Calculated properties

In experiments on HfO2 (P21/c), the smallest direct gap is 5.61 eV (monoclinic, powder, 300 K, diffuse reflectance). PBE0@PBE predicts that monoclinic HfO2 (P21/c) has a calculated smallest valence-to-conduction band gap at the same k-point of 6.639 eV.

When NaNbO3 (Pbcm) is measured, the smallest direct gap is 4.45 eV (295 K, spectroscopic ellipsometry). WC gives rhombohedral sodium niobate (R3c, No. 161) a calculated smallest valence-to-conduction band gap at the same k-point of 2.785 eV.

PBEsol gives Sn3TiO8 (I-42m, No. 121) a calculated smallest valence-to-conduction band gap at the same k-point of 1.736 eV.

HSE06@PBE predicts that Ge4SSe7 (C2) (+1.5% biaxial strain in the (010) plane) has a calculated smallest valence-to-conduction band gap at the same k-point of 2.733 eV.